First-principles data

According to MACE-MPA-0 (machine-learned potential), Ni1 Pd1 Pt2 Si4 in Pm, #6 (+2% biaxial (100) strain at constant perpendicular cell length) has an E(ε) − E(0) of 11.63 meV per atom and a direction-averaged in-plane stress σip (positive for tension) of 6.099 GPa.
According to HSE06@PBE, hafnium silicate in F-43m, #216 (-1.5% biaxial strain parallel to (001)) has a calculated VBM–CBM gap of 6.35 eV. Measurements on unstrained HfSiO4 (amorphous) find a band gap of 6.0 eV.
At the DFT (PBE) level, O9 Pb1 Sr3 Ti2 in P-3m1, #164 (remark: doubtful) shows a me* of 0.53 m_e.
At the HSE06@PBE level, octalithium silicate in P63cm, #185 ([11-20], [1-100] shear strain component = +3%) shows a calculated smallest valence-to-conduction band gap at the same k-point of 6.312 eV.
According to DFT (PBEsol), fluorite-type lanthanum dihydride in Fm-3m, #225 (uniaxial [001] strain of -0.75%) has a mass per unit volume of 5.355 g/cc, a mean nearest-neighbor separation of 2.421 angstrom, a min. H–1NN distance of 2.421 angstrom, a longest center-to-vertex distance in the H coordination polyhedron of 2.421 angstrom and a mean ε_trans of 0.278 %. In experiments on unstrained LaH2 (fcc, Fm-3m), the density is 5.14 g/cm³.
According to PET-OMat-S (machine-learned potential), C1 N2 Nb1 Ta2 in Pm, #6 (+3% biaxial (100) strain at constant perpendicular cell length) has an E(ε) − E(0) of 43.33 meV per atom and a direction-averaged in-plane stress σip (positive for tension) of 17.83 GPa.
At the DFT (PBEsol) level, Co1 Ni6 Pt1 in P4/mmm, #123 shows a ΔEf of -0.02 eV/atom.
According to DFT (PBEsol), As1 Ga1 In1 Sb1 in P3m1, #156 has a ΔEf of -0.16 eV/atom.
According to DFT (PBEsol), Ga3AlAs4 in Pm (+2% biaxial strain in the (001) plane) has a longest center-to-vertex distance in the As coordination polyhedron of 2.497 angstrom and a perpendicular strain ε⊥ along the (001) normal of -0.837 %.
According to DFT-LDA, B5 N2 P3 in R3m, #160 has a me* of 0.41 m_e.
At the PET-OMat-S (machine-learned potential) level, Bi3 Ga1 Sc2 in P-6m2, #187 shows a lowest ω_opt(Γ) (< 0 if imaginary) of 52.76 cm^-1.
At the PBE+D3(BJ) level, ordered MoS1.25Se0.75 in Pm, #6 (-1.6% biaxial strain parallel to (001)) shows an average volume per atom of 17.7 Å³/atom.
At the PET-OMat-S (machine-learned potential) level, Be12Ni in I4/mmm shows a G_Hill of 74.41 GPa, a Young's modulus E in the Hill approximation of 184.7 GPa, an elastic stiffness coefficient c11 of 268.4 GPa, an elastic stiffness coefficient c12 of 60.57 GPa, an elastic stiffness coefficient c13 of 35.45 GPa and an elastic stiffness coefficient c33 of 270.9 GPa.
At the DFT (PBEsol) level, Bi1 Pd1 in P63/mmc, #194 shows an average DOS within approximately ±0.2 eV of the Fermi level of 0.480 states/eV per atom.
According to PET-MAD-S 1.6 (machine-learned potential), Al1 In1 P1 Sb1 in Pmm2, #25 has a bulk modulus B of 58 GPa.
At the rigid-ion Morse (force field) level, α-PbO2-type SnO2 in Pbcn (-2% biaxial strain in the (010) plane) shows an average volume per atom of 11.6 Å³/atom. When unstrained SnO2 (P42/mnm) is measured, the volume is 11.91 Å³/atom (diffraction).
According to rSCAN, H2 K1 O3 P1 S1 in Cm, #8 (+1% biaxial strain parallel to (100)) has a me* of 0.46 m_e.
At the DFT-LDA level, zinc-blende barium sulfide shows a ΔEf of -1.93 eV/atom. Experimentally, BaS (Fm-3m) has a formation enthalpy of -110 kcal/mol (298 K).
According to DFT (PBE), Nb1 O5 Ta1 in P21/m, #11 has a me* of 0.65 m_e.
According to DFT (PBE), sodium lanthanum titanate in P4/mmm, #123 (fixed NaLaZr2O6 cell) has a calculated smallest valence-to-conduction band gap at the same k-point of 1.839 eV.
At the optB86b-vdW level, BaHg in Pm-3m (+2% biaxial strain in the (001) plane) shows an average volume per atom of 35.6 Å³/atom.
According to DFT (r2SCAN), In3La in Pm-3m (remark: doubtful) has an average vF of 5.782 10⁵ m/s.
According to PBE+U, Fe1 Ni3 O12 Sr6 in R32, #155 has a ΔEf of -2.27 eV/atom.
At the DFT (r2SCAN) level, N5 Nb1 Ti4 in R-3m, #166 (+1.6% axial strain along [0001] at fixed cross-section) shows an average DOS within approximately ±0.2 eV of the Fermi level of 0.430 states/eV per atom, an E(ε) − E(0) of 3.649 meV per atom and an axial stress under uniaxial loading (tensile positive) of 7.689 GPa.